DFT results

Calculations on Nb2O5 (Pbam) (-0.5% uniaxial strain along [010]) with DFT (PBEsol) yield a volume of 17.3 Å³ per atom. Measurements on unstrained Nb2O5 (C2/c) find a volume of 11.91 Å³/atom (diffraction).
With DFT (PBE), we obtain for Ge3C (R3m) a volume of 17.9 Å³ per atom.